compound & symmetry & theory & remark & B/G ratio & v$_{l}$ [km s⁻¹] & shear wave velocity [km s⁻¹] & Debye velocity [km s⁻¹] & θ$_{Debye}$ [K] & minimum lattice thermal conductivity κ$_{min}$ [W m-1 K-1] & experiment \\
\hline
Pd$_{4}$Pt$_{4}$Te & I4/mmm & r²SCAN & metallic, and in good metals electrons carry most of the heat & 4.30 & 4.12 & 1.73 & 1.96 & 233 & 0.67 & - \\
CaInSnBi & Pmmm & r2SCAN+rVV10 & metallic, and in good metals electrons carry most of the heat & 3.58 & 2.95 & 1.33 & 1.50 & 148 & 0.34 & - \\
rutile TiO$_{2}$ & P4$_{2}$/mnm & r²SCAN & - & 1.96 & 9.63 & 5.31 & 5.91 & 806 & 2.4 & longitudinal speed of sound = 9.2 km/s (rutile, single crystal, 298 K, Hill average from single-crystal constants, Brillouin scattering), transverse speed of sound = 5.04 km/s (rutile, isotropic polycrystalline average), Debye temperature = 780 K (rutile, low-temperature limit) \\
BaCa2Zn4 & Immm & r²SCAN & metallic, and in good metals electrons carry most of the heat & 2.51 & 3.40 & 1.73 & 1.94 & 192 & 0.42 & - \\
La$_{3}$Fe$_{2}$Ga$_{9}$ & Immm & r²SCAN & metallic, and in good metals electrons carry most of the heat & 1.57 & 4.46 & 2.62 & 2.90 & 321 & 0.74 & - \\
PdRuF$_{6}$ & R$\bar{3}$ & r²SCAN & - & 1.74 & 3.60 & 2.05 & 2.28 & 288 & 0.77 & - \\
Sc6IrGa5 & Cmmm & r²SCAN & metallic, and in good metals electrons carry most of the heat & 2.28 & 4.94 & 2.60 & 2.91 & 329 & 0.81 & - \\
Sr3Rh4Zn2 & C2/m & r²SCAN & metallic, and in good metals electrons carry most of the heat & 2.59 & 4.10 & 2.07 & 2.32 & 246 & 0.58 & - \\
ordered Hf$_{0.5}$Zr$_{2.5}$Zn$_{2}$ & P4/mmm & r²SCAN & metallic, and in good metals electrons carry most of the heat & 2.22 & 4.80 & 2.55 & 2.85 & 316 & 0.76 & - \\
C$_{16}$H$_{12}$CoN$_{2}$O$_{6}$ & P2$_{1}$/c & r2SCAN+rVV10 & - & 2.52 & 4.50 & 2.29 & 2.57 & 357 & 1.1 & - \\
Ni$_{2}$FeO$_{2}$(BO$_{3}$) & Pbam & r2SCAN+U & - & 2.30 & 7.65 & 4.01 & 4.49 & 632 & 2.0 & - \\
AgHfO(PO4) & C2/c & r²SCAN & - & 2.91 & 4.86 & 2.36 & 2.65 & 335 & 0.96 & - \\
VPtB & Cmcm & r²SCAN & metallic, and in good metals electrons carry most of the heat & 2.70 & 5.53 & 2.75 & 3.09 & 411 & 1.2 & - \\
CaRu6As4 & P-6m2 & r²SCAN & metallic, and in good metals electrons carry most of the heat & 2.15 & 5.98 & 3.20 & 3.58 & 429 & 1.1 & - \\
HfZrSi & Ima2 & r²SCAN & metallic, and in good metals electrons carry most of the heat & 1.36 & 5.64 & 3.44 & 3.80 & 424 & 0.98 & - \\
ordered La$_{3}$AsTe$_{1.5}$S$_{0.5}$ & C2/m & r2SCAN+rVV10 & metallic, and in good metals electrons carry most of the heat & 1.82 & 4.31 & 2.43 & 2.70 & 256 & 0.52 & - \\
Na$_{4}$GeSe$_{4}$·14H$_{2}$O & C2 & r2SCAN+rVV10 & - & 2.59 & 3.88 & 1.96 & 2.20 & 300 & 0.91 & - \\
Cd4Te3S & Pmm2 & r2SCAN+rVV10 & - & 3.29 & 3.41 & 1.58 & 1.78 & 167 & 0.36 & - \\
Ag$_{3}$GeF$_{6}$ & Pnnm & r²SCAN & metallic, and in good metals electrons carry most of the heat & 5.17 & 3.44 & 1.35 & 1.53 & 190 & 0.60 & - \\
Sm-type Tb & - & r²SCAN & metallic, and in good metals electrons carry most of the heat & 1.49 & 3.03 & 1.81 & 2.00 & 186 & 0.36 & Tb (P63/mmc): transverse speed of sound = 1.69 km/s, Debye temperature = 175 K (calorimetric); Tb (hcp, P63/mmc): longitudinal speed of sound = 2920 m/s \\
MgWO4 & Pbcn & r²SCAN & - & 1.82 & 5.65 & 3.18 & 3.54 & 472 & 1.3 & - \\
Ti$_{6}$Sn$_{2}$Sb & P$\bar{6}$2m & r²SCAN & metallic, and in good metals electrons carry most of the heat & 2.71 & 5.30 & 2.64 & 2.96 & 330 & 0.83 & - \\
K$_{3}$BiSe$_{3}$ & P2$_{1}$3 & r2SCAN+rVV10 & - & 1.68 & 2.69 & 1.55 & 1.72 & 161 & 0.32 & - \\
Zr4CSe5 & C2/m & r²SCAN & metallic, and in good metals electrons carry most of the heat & 1.39 & 4.75 & 2.88 & 3.18 & 340 & 0.76 & - \\
U2V2O11 & P21/c & r²SCAN & - & 1.92 & 3.66 & 2.03 & 2.26 & 266 & 0.67 & - \\
V$_{6}$CoGe & Pm$\bar{3}$ & r²SCAN & metallic, and in good metals electrons carry most of the heat & 2.05 & 6.78 & 3.68 & 4.11 & 522 & 1.4 & - \\
CuZn$_{2}$SeO$_{6}$ & C2/c & r²SCAN & - & 2.98 & 6.30 & 3.03 & 3.41 & 462 & 1.4 & - \\
Fe$_{2}$Co & P$\bar{3}$m1 & r²SCAN & metallic, and in good metals electrons carry most of the heat & 1.74 & 6.50 & 3.71 & 4.12 & 545 & 1.5 & - \\
Lu2Ta2O7 & Fd-3m & r²SCAN & metallic, and in good metals electrons carry most of the heat & 2.35 & 5.74 & 2.99 & 3.35 & 437 & 1.3 & - \\
SrPd$_{4}$Si$_{4}$ & I4/m & r²SCAN & metallic, and in good metals electrons carry most of the heat & 2.88 & 5.16 & 2.52 & 2.83 & 322 & 0.83 & - \\
Ba$_{3}$Sn$_{4}$Bi & I4/mcm & r²SCAN & metallic, and in good metals electrons carry most of the heat & 1.81 & 2.87 & 1.62 & 1.80 & 162 & 0.31 & - \\
Y$_{2}$Ag$_{3}$ZnAl$_{4}$ & P$\bar{4}$m2 & r²SCAN & metallic, and in good metals electrons carry most of the heat & 2.41 & 4.93 & 2.55 & 2.85 & 315 & 0.77 & - \\